WS2 [P63/mmc], -3% biaxial strain in the (0001) plane, other dimensions held; PBE+D3(BJ) (remark: without LO-TO splitting); highest phonon wavenumber at q = 0 (without LO–TO splitting) 452 1/cm [experiment: WS2 (P63/mmc): highest zone-centre phonon = 438 cm⁻¹ (at 300 K, by infrared reflectance, on a pressed pellet)]
SiGe [P63/mmc], +1.2% uniaxial strain along [11-20]; GFN1-xTB (tight binding) (remark: without LO-TO splitting); highest phonon wavenumber at q = 0 (without LO–TO splitting) 388 1/cm [experiment: Si0.5Ge0.5 (diamond-type random alloy, Fd-3m): highest zone-centre phonon = 490 cm⁻¹ (film, 300 K, Raman scattering)]
YPdZnAl [F-43m]; GGA-PBE (remark: without LO-TO splitting); highest phonon wavenumber at q = 0 (without LO–TO splitting) 208 1/cm
lanthanum pyrosilicate [P2$_{1}$/m]; GGA-PBEsol (remark: without LO-TO splitting); highest phonon wavenumber at q = 0 (without LO–TO splitting) 1001 1/cm